First-principles data

Zr3Rh3Sn2Bi (space group Imm2, No. 44) was studied in r2SCAN, where its cell volume per atom equals 21.4 Å^3/atom. Within r²SCAN+rVV10, Li2MnSe2 (space group Ibam, No. 72) is found to have a cell volume per atom of 19.5 Å^3/atom. Within r²SCAN+U, Ra3Fe4CrO12 (space group C2, No. 5) is found to have a cell volume per atom of 17.2 Å^3/atom. Within r²SCAN+rVV10, Tl2HgS2 (space group Ibam, No. 72) (no spin) is found to have a cell volume per atom of 28.2 Å^3/atom. MgMn4O8 (space group Imm2, No. 44) was studied in r²SCAN+U, where its cell volume per atom equals 11.1 Å^3/atom. Within r2SCAN, NaSbSe2 (space group C2/c, No. 15) is found to have a cell volume per atom of 27.4 Å^3/atom. Within r2SCAN, Ni2GaGe (space group P21, No. 4) is found to have a cell volume per atom of 12.4 Å^3/atom. When KTlCl4 (I41/a) is measured, the volume is 30.33 Å³/atom (diffraction). Within r2SCAN, KTlCl4 (space group P21/c, No. 14) is found to have a cell volume per atom of 30.7 Å^3/atom. Measurements on AgErSe2 (P212121) find a volume of 24.79 Å³/atom (diffraction). AgErSe2 (space group R-3m, No. 166) was studied in r²SCAN+rVV10, where its cell volume per atom equals 23.3 Å^3/atom. NaAgFe2O4 (space group P63/mmc) was studied in r²SCAN+U, where its cell volume per atom equals 11.6 Å^3/atom. Lu3ScO6 (space group R-3, No. 148) was studied in r2SCAN, where its cell volume per atom equals 13.4 Å^3/atom. Within PBEsol, TiV2H6 (space group I4/mmm) is found to have a cell volume per atom of 6.3 Å^3/atom. Within HSEsol, Cu2BH3S4 (space group Cm, No. 8) is found to have a cell volume per atom of 13.5 Å^3/atom. K2NaReH6 (space group Fm-3m, No. 225) was studied in r²SCAN+rVV10, where its cell volume per atom equals 13.5 Å^3/atom. Within r²SCANh, Li4SnO4 (space group P-43m, No. 215) is found to have a cell volume per atom of 10.0 Å^3/atom. N2S5O7 (space group P1, No. 1) was studied in r²SCAN+D4, where its cell volume per atom equals 16.3 Å^3/atom. Experiment gives CuFeO2 (R-3m) a volume of 11.41 Å³/atom (diffraction). CuFeO2 (space group Cc, No. 9) was studied in r²SCANh, where its cell volume per atom equals 11.6 Å^3/atom. Within r²SCAN+rVV10, CsBaBr3 (space group Cmcm, No. 63) is found to have a cell volume per atom of 41.7 Å^3/atom. Within r2SCAN, Ir3O7 (space group Immm) is found to have a cell volume per atom of 11.9 Å^3/atom. Cs2PtIrO4 (space group C2/m, No. 12) was studied in r2SCAN, where its cell volume per atom equals 21.8 Å^3/atom. CoV2O4 (space group I41/amd, No. 141) was studied in r²SCAN+U+rVV10, where its cell volume per atom equals 10.6 Å^3/atom. MnCo4P (space group P4/nmm, No. 129) was studied in r2SCAN, where its cell volume per atom equals 10.9 Å^3/atom. Ru2ZnB2 (space group I41/amd, No. 141) was studied in r2SCAN, where its cell volume per atom equals 10.5 Å^3/atom. Within r2SCAN, Ca2V3S5 (space group P42/m, No. 84) is found to have a cell volume per atom of 18.7 Å^3/atom.